Calculations on ZnSeO4 (space group I41/a) (+0.75% uniaxial strain along [100]) with HSE06+D3(BJ) yield a lowest photon energy hν with α ≥ 10 μm⁻¹ of 5.464 eV, a 589 nm reflectivity of 9.432 %, a refractive index n (λ = 589 nm) of 1.887, a k at 589 nm of 0.000, a refractive index n (λ = 193 nm) of 2.207 and a k at 193 nm of 0.374.

With PBEsol, we obtain for tetragonal SrCuSF (space group P4/nmm, no. 129) a lowest photon energy hν with α ≥ 10 μm⁻¹ of 2.842 eV, a 589 nm reflectivity of 22.25 %, a refractive index n (λ = 589 nm) of 2.780, a k at 589 nm of 0.116, a refractive index n (λ = 193 nm) of 2.460 and a k at 193 nm of 0.852.

With r2SCAN-L, we obtain for monoclinic zirconium triselenide (space group P2<sub>1</sub>/m, no. 11) a lowest photon energy hν with α ≥ 10 μm⁻¹ of 1.592 eV, a 589 nm reflectivity of 33.18 %, a refractive index n (λ = 589 nm) of 3.582, a k at 589 nm of 0.668, a refractive index n (λ = 193 nm) of 1.268 and a k at 193 nm of 2.163.

With evGW0@PBEsol, we obtain for tetragonal ordered PbZr<sub>0.5</sub>Ti<sub>0.5</sub>O<sub>3</sub> (space group P4/mmm, no. 123) a lowest photon energy hν with α ≥ 10 μm⁻¹ of 4.090 eV, a 589 nm reflectivity of 19.39 %, a refractive index n (λ = 589 nm) of 2.573, a k at 589 nm of 0.000, a refractive index n (λ = 193 nm) of 2.287 and a k at 193 nm of 1.663. Measurements on PbZr0.5Ti0.5O3 (alloy, P4mm) find a refractive index of 2.54 (film, ellipsometry at 633 nm).

With r2SCAN, we obtain for orthorhombic calcium metaborate (space group Cccm, no. 66) a lowest photon energy hν with α ≥ 10 μm⁻¹ of 8.511 eV, a 589 nm reflectivity of 6.637 %, a refractive index n (λ = 589 nm) of 1.694, a k at 589 nm of 0.000, a refractive index n (λ = 193 nm) of 1.897 and a k at 193 nm of 0.065.

Calculations on rhombohedral CdTiCl<sub>6</sub> (space group R-3, no. 148) with HSE06 yield a lowest photon energy hν with α ≥ 10 μm⁻¹ of 3.273 eV, a 589 nm reflectivity of 15.21 %, a refractive index n (λ = 589 nm) of 2.279, a k at 589 nm of 0.000, a refractive index n (λ = 193 nm) of 1.813 and a k at 193 nm of 0.539.

Calculations on tetragonal Ba<sub>2</sub>ZrGeO<sub>6</sub> (space group P4/mmm, no. 123) with r2SCAN yield a lowest photon energy hν with α ≥ 10 μm⁻¹ of 4.644 eV, a 589 nm reflectivity of 13.74 %, a refractive index n (λ = 589 nm) of 2.178, a k at 589 nm of 0.000, a refractive index n (λ = 193 nm) of 2.057 and a k at 193 nm of 0.938.

With PBEsol, we obtain for trigonal Sr<sub>2</sub>SH<sub>2</sub> (space group P-3m1, no. 164) (shear strain of +2.25% between the [1-100] and [0001] directions) a lowest photon energy hν with α ≥ 10 μm⁻¹ of 3.091 eV, a 589 nm reflectivity of 15.51 %, a refractive index n (λ = 589 nm) of 2.300, a k at 589 nm of 0.000, a refractive index n (λ = 193 nm) of 2.103 and a k at 193 nm of 1.447.

Calculations on cubic potassium cadmium fluoride (space group Pm-3m, no. 221) (at the lattice parameters of RbCdF<sub>3</sub>) with PBEsol+D3(BJ) yield a lowest photon energy hν with α ≥ 10 μm⁻¹ of 5.197 eV, a 589 nm reflectivity of 4.636 %, a refractive index n (λ = 589 nm) of 1.549, a k at 589 nm of 0.000, a refractive index n (λ = 193 nm) of 1.695 and a k at 193 nm of 0.504. Measurements on unstrained KCdF3 (Pnma) find a refractive index of 1.46 (at 589 nm).

Calculations on hexagonal BaSrNH (space group P6<sub>3</sub>mc, no. 186) (at the lattice parameters of BaCaNH) with r2SCAN yield a lowest photon energy hν with α ≥ 10 μm⁻¹ of 2.301 eV, a 589 nm reflectivity of 25.55 %, a refractive index n (λ = 589 nm) of 3.018, a k at 589 nm of 0.267, a refractive index n (λ = 193 nm) of 1.531 and a k at 193 nm of 1.178.

With r2SCANh, we obtain for monoclinic Ca<sub>2</sub>HgO<sub>2</sub>I<sub>2</sub> (space group C2/m, no. 12) a lowest photon energy hν with α ≥ 10 μm⁻¹ of 4.356 eV, a 589 nm reflectivity of 13.56 %, a refractive index n (λ = 589 nm) of 2.166, a k at 589 nm of 0.000, a refractive index n (λ = 193 nm) of 2.840 and a k at 193 nm of 1.241.

Calculations on Ba2CdSe2F2 (space group P-4m2) (+1.2% shear strain between [100] and [001]) with Hartree-Fock yield a lowest photon energy hν with α ≥ 10 μm⁻¹ of 9.714 eV, a 589 nm reflectivity of 6.855 %, a refractive index n (λ = 589 nm) of 1.709, a k at 589 nm of 0.000, a refractive index n (λ = 193 nm) of 1.847 and a k at 193 nm of 0.000.